Calculated properties

According to PET-MAD-S 1.6 (machine-learned potential), AsB6P3Sb2 (space group #156) has a bulk modulus of 140 GPa.

At the DFT (r2SCAN) level, copper silver gallium selenide (CuAgGa2Se4) (space group #39) shows a density of 5.536 g/cm³, a mean distance to the nearest neighbour of 2.415 Å, a lattice constant a of 8.124 Å, a lattice constant b of 8.038 Å and a lattice constant c of 11.52 Å.

At the rev-vdW-DF2 level, MoNb2S6Se2W (space group #1) (under biaxial strain of -1% in the (001) plane) shows a density of states within about 0.4 eV of the Fermi level of 0.512 states/eV per atom, an energy relative to the unstrained cell of 1.850 meV/atom and a mean in-plane stress, positive in tension of -1.365 GPa.

According to DFT (PBEsol), the Mn-Fe-Co-Pt compound MnFeCoPt (space group #119) (remark: not the ground state; without LO-TO splitting) has a highest zone-center phonon frequency of 268 cm-1.

According to MACE-MPA-0 (machine-learned potential), lead tin zinc telluride (Pb3Sn2ZnTe6) (space group #12) has a bulk modulus of 28 GPa.

According to HSE06+D3, C10H4N4S4 (space group P21/c) (at 4 GPa) has a computed band gap of 2.16 eV. Experimentally, C10H4N4S4 (P21/c) at ambient pressure has an optical gap of 2.61 eV (powder, diffuse reflectance).

At the WC level, Rh2Ag3 (space group R-3m) (at 4 GPa) shows a density of states within about 0.2 eV of the Fermi level of 0.928 states/eV per atom.

At the DFT (PBEsol) level, barium thallium niobium oxide (Ba2TlNbO6) (space group #225) shows a formation energy of -2.44 eV/atom.

According to DFT (r2SCAN), a nanosheet of PtSe2Te2V (with the lattice vectors of TaPtSe2Te2) has a density of states within about 0.2 eV of the Fermi level of 0.234 states/eV per atom, a spin polarisation near the Fermi level of 23.20 % and a largest spin moment on one atom of 1.373 μB.

At the HSE06+D3(BJ) level, Mg2Ga2S2Se3 (space group P-3m1) shows a formation energy of -1.17 eV/atom.

At the DFT (r2SCAN) level, the Pt-In compound Pt2In (space group #194) (under biaxial strain of -1% in the (0001) plane) shows a volume of 16.7 Å³/atom.

At the SevenNet-0+D3(BJ) (machine-learned potential) level, beta-Mg2O7P2 shows a volume of 10.7 Å³/atom. In experiments on Mg2O7P2 (C2/m), the volume is 10.69 Å³/atom (diffraction).

At the hybrid DFT (HSE06) level, Ta5WCo4 (space group P4/mmm) (at 3 GPa) shows a computed band gap of 0.00 eV.

According to WC, Cu3Ag2Sn (space group Amm2) (+3.6% uniaxial strain along [100]) has a density of states within about 0.2 eV of the Fermi level of 0.283 states/eV per atom.

At the PET-OMat-S (machine-learned potential) level, osmium tin silicide (Os5Sn2Si) (space group #139) shows a formation energy of 0.40 eV/atom.

At the SevenNet-l3i5 (machine-learned potential) level, aluminum lithium fluoride (AlLiF6) (space group #225) shows a volume of 14.2 Å³/atom.

At the MACE-MPA-0 (machine-learned potential) level, VRu2MoN4 (space group P3m1) shows a formation energy of -0.08 eV/atom.

At the r2SCAN+D3(BJ) level, BI3 (space group #176) (external pressure of 8 GPa) shows a hole mass (harmonic mean over directions) of 0.537 m_e.

According to DFT (r2SCAN), Tl2Cu2HfSe4 (space group C2/m) has a mean electron effective mass of 0.37 m_e.

At the DFT (PBEsol) level, Ca2GeSiSr2 (space group #74) (under biaxial strain of +1.5% in the (001) plane) shows a volume of 31.0 Å³/atom.

According to vdW-DF, C7H5IO2 (space group #4) has a mean electron effective mass of 4.41 m_e.

At the DFT (r2SCAN) level, BaNbO8Sb2 (space group #164) (with the lattice vectors of BaNbP2O8) shows a mean distance to the nearest neighbour of 1.954 Å and a mean distance from the Sb site to its 4 nearest neighbours of 1.873 Å.

At the DFT (PBEsol) level, Al2As3In3N2 (space group #160) shows a volume of 20.5 Å³/atom.

At the hybrid DFT (HSE06) level, nickel silver manganese oxide (NiAg2Mn2O6) (space group #148) (remark: not the ground state) shows a computed band gap of 2.48 eV.

At the DFT (PBEsol) level, AlGaS2Te (space group #25) (under +1.5% shear between [100] and [001]) shows an energy relative to the unstrained cell of 0.370 meV/atom and a shear stress of 0.317 GPa.

At the DFT (r2SCAN) level, CuAu-I-type MnRh (with the lattice vectors of VRh) shows a density of states within about 0.2 eV of the Fermi level of 1.104 states/eV per atom, a mean Fermi velocity of 3.962 10⁵ m/s, a spin polarisation near the Fermi level of 46.12 % and a largest spin moment on one atom of 3.881 μB. In experiments on unstrained MnRh (tetragonal CuAu (L1_0) type, P4/mmm), the ordered moment is 2.3 μB (for Mn, 77 K, neutron diffraction).

According to hybrid DFT (HSE06), Ca2CoNi3P4 (space group P-4m2) has a net magnetic moment of 0.29 μB/atom.

At the MACE-MPA-0 (machine-learned potential) level, titanium tin platinum sulfide (TiSnPtS6) (space group #146) (remark: doubtful: it includes the strain energy of another functional's geometry) shows a formation energy of -0.60 eV/atom.

According to vdW-DF-cx, YSc3In2N6 (space group Amm2) (-2.4% biaxial strain in the (001) plane) (remark: doubtful) has a hole mass (harmonic mean over directions) of 0.639 m_e.

According to hybrid DFT (HSE06), Cl5MoNa2O (space group #107) has a density of 2.107 g/cm³, a mean distance to the nearest neighbour of 2.341 Å, a lattice constant a of 7.061 Å, a lattice constant c of 10.60 Å and a mean distance from the Na site to its 12 nearest neighbours of 3.663 Å.

At the DFT (PBEsol) level, the Zr-W-Ni compound Zr2W3Ni (space group #5) (external pressure of 8 GPa) shows a density of states within about 0.2 eV of the Fermi level of 0.983 states/eV per atom.

At the DFT (r2SCAN) level, Co3Pd (space group P63/mmc) (spins ferromagnetic) shows a formation energy of -0.01 eV/atom.